DFT results

TiWN2 in P-6m2, (11-20) surface plane, 5.7 Å thick film
functional: GGA-PBEsol
DOS within ~0.2 eV of E_F: 0.763 states/eV per atom

fcc cobalt metal
functional: r2SCAN meta-GGA
DOS within ~0.2 eV of E_F: 0.659 states/eV per atom
avg. Fermi velocity v_F: 5.420 10⁵ m/s
spin polarization near the Fermi level: -60.40 %
largest atomic spin magnetic moment: 1.974 Bohr magnetons
experiment: Co (cubic close-packed (fcc), nanocrystalline, Fm-3m): ordered moment 1.8 μB (film, 21.6 nm, for Co, 300 K, SQUID magnetometry)

Fe2CoNiB2 in Fmm2, (110) surface plane, 7.1 Å thick film
functional: GGA-PBE
DOS within ~0.2 eV of E_F: 0.768 states/eV per atom
spin polarization near the Fermi level: -40.59 %
largest atomic spin magnetic moment: 2.832 Bohr magnetons

WMoSi4 in C2/m, (100) surface plane, 7.8 Å thick film
functional: DFT-LDA
DOS within ~0.2 eV of E_F: 0.502 states/eV per atom

RuNiSnSi in Pmn21, (100) surface plane, 3.7 Å thick film
functional: GGA-PBE
DOS within ~0.2 eV of E_F: 0.601 states/eV per atom

CoCu2 in I4/mmm, (001) surface, 5.6 Å film
functional: RPBE
DOS within ~0.2 eV of E_F: 0.865 states/eV per atom
spin polarization near the Fermi level: -59.63 %
largest atomic spin magnetic moment: 1.689 Bohr magnetons

wolfram (W), (111)-oriented film, t ≈ 7 Å, outermost W atoms replaced with Au
functional: DFT-LDA
DOS within ~0.2 eV of E_F: 0.918 states/eV per atom

orthorhombic iridium monosilicide
functional: GGA-PBE
DOS within ~0.2 eV of E_F: 0.423 states/eV per atom

MgHg2 in I4/mmm, (110) surface plane, 13.8 Å thick film
functional: GGA-PBEsol
DOS within ~0.2 eV of E_F: 0.343 states/eV per atom

FeB-type YNi in Pnma, (010) surface, 4.1 Å film
functional: GGA-PBEsol
remark: doubtful
DOS within ~0.2 eV of E_F: 0.509 states/eV per atom

C54 TiGe2 in Fddd, (001) surface, 4.4 Å film
functional: revPBE
DOS within ~0.2 eV of E_F: 0.579 states/eV per atom

WGeSi in I4mm, (100) surface plane, 4.9 Å thick film
functional: GGA-PBE
DOS within ~0.2 eV of E_F: 0.493 states/eV per atom

Pt2GeSi in Pmn21, (100) surface plane, 5.4 Å thick film
functional: DFT-LDA
DOS within ~0.2 eV of E_F: 0.474 states/eV per atom

TaC, (11-20) film, about 11 Å thick, with Ge for the outermost C
functional: DFT-LDA
DOS within ~0.2 eV of E_F: 0.760 states/eV per atom

delafossite PdCoO2 in R-3m, (11-20) surface, 8.4 Å film
functional: GGA-PBE
DOS within ~0.2 eV of E_F: 0.588 states/eV per atom

Heusler TiFe2Sn, (110) surface plane, 10.5 Å thick film
functional: revPBE
remark: doubtful
DOS within ~0.2 eV of E_F: 0.920 states/eV per atom

2H-tantalum disulphide, two-dimensional structure, layer number N = 1
functional: r2SCAN meta-GGA
DOS within ~0.2 eV of E_F: 0.724 states/eV per atom

MoFeP in Pnma, (010) surface, 7.3 Å film
functional: GGA-PBE
remark: doubtful
DOS within ~0.2 eV of E_F: 1.093 states/eV per atom

TiMoN2 in P-3m1, (10-10) surface, 9.8 Å film
functional: revPBE
DOS within ~0.2 eV of E_F: 0.467 states/eV per atom

epsilon-Cu3Sn in Pmmn
functional: r2SCAN meta-GGA
DOS within ~0.2 eV of E_F: 0.249 states/eV per atom

AgAuSn in I4mm, (100) surface plane, 5.5 Å thick film
functional: revPBE
remark: doubtful
DOS within ~0.2 eV of E_F: 0.359 states/eV per atom

α-MoB2 in P6/mmm, (11-20) surface, 13.6 Å film
functional: r²SCAN+rVV10
DOS within ~0.2 eV of E_F: 0.498 states/eV per atom

TiSi in Cmmm, (010) surface, 16.7 Å film
functional: GGA-PBEsol
DOS within ~0.2 eV of E_F: 0.670 states/eV per atom

TaMo2 in Fmmm, (100) surface plane, 9.5 Å thick film
functional: WC
DOS within ~0.2 eV of E_F: 1.030 states/eV per atom

indium metal (In) in I4/mmm
functional: GGA-PBE
DOS within ~0.2 eV of E_F: 0.443 states/eV per atom
avg. Fermi velocity v_F: 15.16 10⁵ m/s

Na2AgSn in P63/mmc, (10-10) surface plane, 4.2 Å thick film
functional: GGA-PBE
remark: doubtful
DOS within ~0.2 eV of E_F: 0.403 states/eV per atom

PtSn4 in Ccce, (001) surface plane, 6.4 Å thick film
functional: r²SCAN+SOC
DOS within ~0.2 eV of E_F: 0.451 states/eV per atom

anti-CdI2-type Ti2O in P-3m1, (11-20) surface, 4.5 Å film
functional: DFT-LDA
DOS within ~0.2 eV of E_F: 1.043 states/eV per atom

Pd, (001) film, about 14 Å thick, with Pt for the outermost Pd
functional: GGA-PBEsol
DOS within ~0.2 eV of E_F: 2.236 states/eV per atom

ZrTiSe4 in P2/m, sheet, 3 layers
functional: PBE+D3(BJ)
remark: doubtful
DOS within ~0.2 eV of E_F: 0.179 states/eV per atom

Fe4Co in C2/m, (100) surface plane, 3.5 Å thick film
functional: GGA-PBE
remark: doubtful
DOS within ~0.2 eV of E_F: 2.055 states/eV per atom

ThCd2 in P6/mmm
functional: r2SCAN meta-GGA
DOS within ~0.2 eV of E_F: 0.755 states/eV per atom
avg. Fermi velocity v_F: 4.862 10⁵ m/s